Na3GdMn3O3(AsO4)3 (P63/m): calculated and measured properties

Volume. Calculations give 12.79 Å³/atom with r2SCAN+U. In the lab it is 12.68 Å³/atom (293 K, diffraction).